First-principles data

At the PBE+D3(BJ) level, berndtite (stannic sulfide) [P-3m1] (under biaxial strain of -2.4% in the (0001) plane, other dimensions fixed) shows an energy relative to the unstrained structure of 13.96 meV atom⁻¹ and a mean in-plane stress (negative in compression) of -4.278 GPa.

At the PBEsol+D3(BJ) level, monoclinic In4PAsSb2 [Pm] shows a computed band gap Eg of 0.00 eV.

According to PBEsol, monoclinic VTaO5 [P2/m] (remark: doubtful) has an electron effective mass of 0.57 m_0.

According to PBEsol, rhombohedral InSc6N7 [R-3m] (under biaxial strain of +2% in the (0001) plane, other dimensions fixed) has a computed direct band gap of 1.198 eV.

At the PBEsol level, LiTaO3 [R-3c] (+3% biaxial strain in the (0001) plane) (remark: doubtful: two programs disagree under PBEsol) shows an energy relative to the unstrained structure of 14.83 meV atom⁻¹.

At the r2SCAN level, hexagonal AgAu2Ge [P-6m2] shows a DOS near EF (about ±0.2 eV) of 0.422 states/eV per atom and an avg. Fermi velocity vF of 8.710 10⁵ m/s.

According to PBE, AlFe2B2 MAB phase (+0.5% (100) biaxial strain) has a DOS near EF (about ±0.2 eV) of 0.380 states/eV per atom, a spin polarization ratio near the Fermi energy of -5.94 %, a maximum site-projected spin moment of 1.375 Bohr magnetons, an energy relative to the unstrained structure of 0.508 meV atom⁻¹ and a mean in-plane stress (negative in compression) of 1.947 GPa. When unstrained AlFe2B2 (orthorhombic AlFe2B2 type, Cmmm) is measured, the ordered moment is 1.4 μB (for Fe, neutron powder diffraction).

At the PBEsol level, Zn4S3Se [Pm] shows a mh* (harmonic average over directions) of 0.383 m_0.

According to PBEsol, monoclinic Zn3MgO4 [Cm] (+2.4% (100) biaxial strain) (remark: without LO-TO splitting) has an ω_max(Γ) of 523 cm^-1.

At the mBJ level, Cs2AgInCl6 double perovskite [Fm-3m] (-2% uniaxial strain along [111]) shows an electron effective mass of 0.39 m_0.

According to GW (G0W0@PBE), trigonal ZnCd2SeTe2 [P3m1] has a computed direct band gap of 0.959 eV.

At the SevenNet-0 (machine-learned potential) level, CoNiGeSi [P21] (-0.5% biaxial strain in the (010) plane) shows a mean atomic volume of 11.8 Å3/atom.

At the PBEsol level, Mg2CdO3 [P-3m1] shows a mass per unit volume of 5.472 g/cm3, a nearest-neighbor distance averaged over all atoms of 2.157 Å, an a of 3.083 Å, a lattice parameter c of 7.705 Å and an average of the 6 shortest interatomic distances from the Cd site of 2.331 Å.

According to LDA+U, rhombohedral HfSrP2 [R-3m] (pressurized to 1.5 GPa) has a DOS near EF (about ±0.2 eV) of 0.158 states/eV per atom and an avg. Fermi velocity vF of 6.130 10⁵ m/s.

According to HSE06@PBE, B2 lithium fluoride (pressurized to 6 GPa) has a computed band gap Eg of 10.67 eV. Measurements on LiF (Fm-3m) at ambient pressure find a band gap of 13.6 eV (direct, at zone centre).

At the HSE06 level, orthorhombic AsNbO4 [Cmmm] shows a computed band gap Eg of 1.06 eV.

At the PET-MAD-S 1.6 (machine-learned potential) level, tetragonal ZrHf3O8 [I-42m] (-1.5% (100) biaxial strain) shows an energy relative to the unstrained structure of 6.971 meV atom⁻¹ and a mean in-plane stress (negative in compression) of -6.936 GPa.

According to PET-OMat-S (machine-learned potential), 2H-copper(I) aluminate (-2.4% (0001) biaxial strain) has a lowest optical-branch frequency at the BZ center (negative for an imaginary mode) of 77.15 cm^-1.

According to r²SCAN+D3(BJ), Ga2TeSe [P-6m2] has a C13 of 9.41 GPa, a C33 of 29.11 GPa, a C44 of 9.46 GPa and a Voigt-Reuss-Hill Poisson ratio ν_VRH of 0.232.

According to PBEsol, monoclinic Ni4SiGe3 [Pm] (-2% (001) biaxial strain) has a mean atomic volume of 12.6 Å3/atom.

According to LDA, tetragonal copper dialuminide [I4/mmm] (fixed RuAl2 cell) has a DOS near EF (about ±0.2 eV) of 0.403 states/eV per atom and an avg. Fermi velocity vF of 10.12 10⁵ m/s.

According to HSE06@PBE, a sheet of HfZrO4 (+1% uniaxial strain in its plane, at right angles to a shortest lattice vector) has an ionisation energy of 9.01 eV.

According to MACE-MPA-0 (machine-learned potential), AlInNSb [Pmm2] (remark: doubtful: it relaxed to a cell whose proportions differ from the given one's by over 8%; without LO-TO splitting) has an ω_max(Γ) of 657 cm^-1.

According to SCAN, rhombohedral Hf3SSe5 [R3] (+0.5% (0001) biaxial strain) has an electron effective mass of 0.52 m_0.

According to PBE, zinc-blende silver monobromide (+1% (001) biaxial strain) has a computed band gap Eg of 1.11 eV. In experiments on unstrained AgBr (Fm-3m), the band gap is 2.71 eV (single crystal, indirect, cryogenic temperature).

According to PBEsol, a sheet of TiVSe2Te2 (+1% biaxial strain in its plane) has a DOS near EF (about ±0.2 eV) of 0.555 states/eV per atom, a spin polarization ratio near the Fermi energy of 45.36 %, a maximum site-projected spin moment of 1.203 Bohr magnetons, an energy relative to the unstrained structure of 1.367 meV atom⁻¹ and a mean in-plane stress (σxx + σyy)/2 (negative in compression) of 0.658 N/m.

At the vdW-DF-cx+U level, cubic HfO2 [Fm-3m] shows a K0 of 269 GPa. When HfO2 (PbCl2 type, Pnma) is measured, the bulk modulus is 340 GPa.

At the r²SCAN+rVV10 level, trigonal Al4Se3S [P3m1] (under biaxial strain of +2.4% in the (0001) plane, other dimensions fixed) shows an electron effective mass of 0.48 m_0.

At the PBEsol level, trigonal Zn4CuMgO6 [P3m1] (fixed MgCdZn4O6 cell) shows a maximum site-projected spin moment of 0.074 Bohr magnetons.

At the PET-MAD-S 1.6 (machine-learned potential) level, tetragonal Mo2Nb2GeSi7 [P4mm] shows a G_VRH of 160.5 GPa, an isotropic Young's modulus in the Voigt–Reuss–Hill (VRH) scheme of 365.9 GPa, a C11 of 320.1 GPa, a C12 of 95.31 GPa, a C13 of 68.08 GPa and a C33 of 426.4 GPa.

At the PBE level, monoclinic SnSi3CGe3 [Cm] (under biaxial strain of -2.25% in the (001) plane, other dimensions fixed) shows a nearest-neighbor distance averaged over all atoms of 2.129 Å, a shortest Ge–neighbor distance in the first coordination shell of 2.355 Å and a longest Ge–X distance (X = first-shell neighbor) of 2.634 Å.

According to r²SCAN+D3(BJ), Ga [Cmce] has a DOS near EF (about ±0.2 eV) of 0.190 states/eV per atom.